{"compound": "orthorhombic ordered GaTe0.5Se0.5", "space_group": "Pmma, orthorhombic", "method": "HSE06+D3", "heat of formation [eV/atom]": -0.5}
{"compound": "hexagonal PtGe", "space_group": "P6_3/mmc, hexagonal", "experimental value": "PtGe (Pnma): formation enthalpy -91 kJ/mol (by direct synthesis calorimetry)", "method": "r2SCAN meta-GGA", "heat of formation [eV/atom]": -0.4}